## nickel monoboride in I41/amd
TM results
volume: 7.9 Å³ per atom
lab value: NiB (Cmcm): volume = 8.02 Å³/atom (diffraction)

## Ga5AlP4As2 in Pmm2
GGA-PBEsol results
lowest optical phonon at the zone centre (negative if imaginary): 61.86 cm⁻¹
mean lattice thermal conductivity at 300 K: 27.83 W/(m K)
mean lattice thermal conductivity at 300 K with a single isotope of each element: 28.26 W/(m K)

## Y2Sc2AlN5 in R3m, uniaxial [1-100] strain of +2%, laterally clamped
r²SCAN results
remark: without LO-TO splitting
top optical phonon: 652 cm⁻¹

## VAg in Pmma
GGA-PBEsol results
Poisson's ratio (Hill average): 0.376
longitudinal speed of sound in a polycrystal: 4.973 km/s
transverse speed of sound in a polycrystal: 2.220 km/s
elastic Debye temperature: 304.0 K

## BaMgSi in Pnma
GGA-PBEsol results
shear modulus (Hill average): 25.57 GPa
Young's modulus (Hill average): 62.78 GPa
Poisson's ratio (Hill average): 0.228
longitudinal speed of sound in a polycrystal: 4.287 km/s
transverse speed of sound in a polycrystal: 2.546 km/s
elastic Debye temperature: 281.1 K

## Zr2As in P-62m
BEEF-vdW results
density of states within about 0.2 eV of the Fermi level: 0.894 states/eV per atom

## ScAgS2 in P3m1
HSE results
volume: 21.0 Å³ per atom

## Al4GaPAs4 in R3m
BEEF-vdW results
mean electron mass: 0.11 electron masses